Computed values

ScAg2In4 (space group P4/mmm) by r2SCAN+rVV10 → electronic DOS in a window of about ±0.2 eV centered on the Fermi energy 0.363 states/eV per atom
InAlSi2 (space group P4/mmm) by HSE06 hybrid DFT (remark: doubtful: it relaxed to a cell whose proportions differ from the given one's by over 8%) → electronic DOS in a window of about ±0.2 eV centered on the Fermi energy 0.335 states/eV per atom, ⟨vF⟩ 10.94 10⁵ m/s
W3Fe (space group Fm-3m) by HSE06 hybrid DFT (remark: not the ground state) → electronic DOS in a window of about ±0.2 eV centered on the Fermi energy 0.471 states/eV per atom, near-EF spin polarization 25.63 %, Hill-averaged shear modulus GH 102.8 GPa, VRH-averaged elastic modulus E 272.7 GPa, c11 372.4 GPa, c12 207.0 GPa
WN (space group Pm-3m) by GGA-PBEsol → electronic DOS in a window of about ±0.2 eV centered on the Fermi energy 0.288 states/eV per atom, Drude ħω_p (rms average over x, y and z) 5.608 eV, orientation-averaged ρλ product 10.97 10⁻¹⁶ Ω m²
Li (space group Im-3m), +2.4% uniaxial strain along [001] by GGA-PBEsol → electronic DOS in a window of about ±0.2 eV centered on the Fermi energy 0.482 states/eV per atom, ⟨vF⟩ 8.340 10⁵ m/s, Drude ħω_p (rms average over x, y and z) 6.721 eV, ωp (basal plane) 6.732 eV, free-carrier plasma energy in the c direction 6.697 eV, orientation-averaged ρλ product 9.401 10⁻¹⁶ Ω m² [observed: unstrained Li (Im-3m): plasma energy = 6.4 eV (by fitting optical data)]
3R-TaS2, biaxial ε∥ = -1%, (0001) plane by HSEsol → electronic DOS in a window of about ±0.2 eV centered on the Fermi energy 0.599 states/eV per atom, ⟨vF⟩ 3.408 10⁵ m/s
RuAl7 (space group P4/mmm) by AM05 → electronic DOS in a window of about ±0.2 eV centered on the Fermi energy 0.403 states/eV per atom
TaNi6Cd (space group P4/mmm) by MS0 → electronic DOS in a window of about ±0.2 eV centered on the Fermi energy 0.826 states/eV per atom
HfRh2Zn (space group Fm-3m) by rVV10 → electronic DOS in a window of about ±0.2 eV centered on the Fermi energy 0.254 states/eV per atom, ⟨vF⟩ 4.221 10⁵ m/s
ScMnAsO (space group P4/nmm), +1% (001) biaxial strain, out-of-plane dimension fixed by HSE06 hybrid DFT → electronic DOS in a window of about ±0.2 eV centered on the Fermi energy 0.144 states/eV per atom, near-EF spin polarization 16.23 %, largest single-site spin moment (m_max) 4.404 μ_B, ΔE vs. the undeformed cell 2.088 meV/atom, mean in-plane normal stress in the tension-positive convention 2.072 GPa
Ru2Pt (space group P-6m2) by GGA-PBEsol → electronic DOS in a window of about ±0.2 eV centered on the Fermi energy 1.024 states/eV per atom
Cd3Sn (space group P4/mmm), on the lattice of In3Sn by MS-B86bl (remark: doubtful) → electronic DOS in a window of about ±0.2 eV centered on the Fermi energy 0.458 states/eV per atom, ⟨vF⟩ 11.84 10⁵ m/s
TiZrSn2P2 (space group P4mm) by HSE06 hybrid DFT → electronic DOS in a window of about ±0.2 eV centered on the Fermi energy 0.381 states/eV per atom
YPt2Sn (space group Fm-3m) by r2SCAN+SOC → electronic DOS in a window of about ±0.2 eV centered on the Fermi energy 0.479 states/eV per atom, ⟨vF⟩ 7.087 10⁵ m/s
La2AgAu (space group R-3m) by WC → electronic DOS in a window of about ±0.2 eV centered on the Fermi energy 1.163 states/eV per atom, ⟨vF⟩ 2.913 10⁵ m/s
SnSTe (space group P-6m2), keeping the TiSTe lattice by v2-sregTM → electronic DOS in a window of about ±0.2 eV centered on the Fermi energy 0.455 states/eV per atom